compound & space group & system & functional & calculated maximum bandgap in the neighbourhood of the Fermi energy [eV] & calculated highest occupied to lowest unoccupied eigenvalue gap [eV] & measured \\
\hline
nitratine (NaNO$_3$) & - & germanium at the nitrogen position (GeN), 12.5% Ge substitution & DFT-LDA & 2.879 & 0.066 & - \\
tetragonal ordered BaZr$_{0.5}$Ti$_{0.5}$O$_3$ & P4mm, no. 99 & - & optB88-vdW & 2.481 & 2.481 & BaZr0.5Ti0.5O3 (alloy, Pm-3m): band gap = 3.3 eV (diffuse reflectance) \\
rhombohedral ordered Ge$_{0.5}$Si$_{2.5}$N$_4$ & R$\bar{3}$m, no. 166 & neutral silicon vacancy (VSi) (4-fold site), supercell of 28 atoms & r2SCAN meta-GGA & 2.541 & 0.000 & - \\
KRbH2 & P4/mmm & - & HSE06 hybrid DFT & 3.323 & 3.323 & - \\